Computed values

[PBE+D3(BJ)] MgSiN2 (magnesium silicon nitride) [P3m1]: calculated Eg = 1.61 eV; vs experiment: MgSiN2 (Pna21): band gap 5.6 eV (X-ray emission and absorption)
[PBE+D3(BJ)] Zn3Pb2P2O2 [I4/mmm], [100] axis strained uniaxially by -1.2%: calculated Eg = 0.00 eV
[DFT (r2SCAN)] ordered Sn0.1Si0.9 [R3m], at the lattice parameters of GeSi9: calculated Eg = 0.00 eV
[DFT (PBEsol)] NiAs-type chromium antimonide [P63/mmc], FM ordering: calculated Eg = 0.00 eV; vs experiment: CrSb (P63/mmc): band gap 0 eV (a metal, no gap)
[hybrid DFT (HSE06)] cubic BTO, (111)-plane biaxial strain: +2.4%: calculated Eg = 2.86 eV; vs experiment: unstrained BaTiO3 (Pm-3m): band gap 3.41 eV (thermal gap from high-temperature equilibrium conductivity (above 600 C), conductivity minimum vs PO2)
[DFT-LDA] PbAlTe [R-3m]: calculated Eg = 0.00 eV
[HSE06@PBE] In2Te3 (diindium tritelluride) [Cc], at the lattice parameters of Ga2Te3: calculated Eg = 0.76 eV; vs experiment: unstrained In2Te3 (high-temperature, sphalerite, F-43m): band gap 1.04 eV (298 K)
[HSE06@PBE] MoSeTe [P-3m1]: calculated Eg = 0.77 eV
[DFT (PBE)] Sn2CuAgNi4 [R-3m], (10-10)-plane biaxial strain: +0.75%: calculated Eg = 0.00 eV
[HSE06@PBE] GeSi2 [Cm]: calculated Eg = 0.90 eV
[DFT (PBE)] CoTiSi [P-62m], (11-20)-plane biaxial strain: -3.6%: calculated Eg = 0.00 eV
[revPBE] NbTaTiN3 [C2/c]: calculated Eg = 0.00 eV
[WC] Al2GaInO6 [Cm]: calculated Eg = 2.65 eV
[DFT (r2SCAN)] Fe2Ti4O [C2/m] (remark: doubtful): calculated Eg = 0.00 eV
[hybrid DFT (HSE06)] MgCdZn2O4 [P3m1], +2.25% uniaxial strain along [11-20]: calculated Eg = 1.86 eV
[HSE06@PBE] CsAsBr4 [Cmmm]: calculated Eg = 2.51 eV
[DFT (PBEsol)] Sn4Pt3PdTi4 [P-43m], under +6.75% shear between [110] and [001]: calculated Eg = 0.52 eV
[GW (G₀W₀@PBE)] S (sulphur) [P3221], [1-100] axis strained uniaxially by +1.5%: calculated Eg = 2.92 eV; vs experiment: unstrained S (Fddd): band gap 2.6 eV (300 K)
[HSE06@PBE] Ge5SiN8 [R-3m], -1% biaxial strain in the (10-10) plane: calculated Eg = 3.42 eV
[DFT (PBEsol)] Mg4Ta2Se9 [P-3c1]: calculated Eg = 0.44 eV
[hybrid DFT (HSE06)] HfCu3TlSe4 [P-43m]: calculated Eg = 2.59 eV
[DFT (PBEsol)] Zn3CdS3Se [R3m], -1.5% strain along the [0001] axis, no transverse cell relaxation: calculated Eg = 1.43 eV
[GW (G₀W₀@PBE)] wurtzite aluminum nitride [P63mc], [11-20] axis strained uniaxially by -1%: calculated Eg = 5.58 eV; vs experiment: unstrained AlN (wurtzite, P63mc): band gap 6.2 eV (298 K)
[PBE0@PBE] GaBiS3 [R3c], under 0.5 GPa: calculated Eg = 1.96 eV